CsFeI4 (P21/c): calculated and measured properties

### Volume
| source | value | notes |
|---|---|---|
| expt. | 43.56 Å³/atom | diffraction |
| r2SCAN+U+rVV10 | 43.12 Å³/atom | calculated |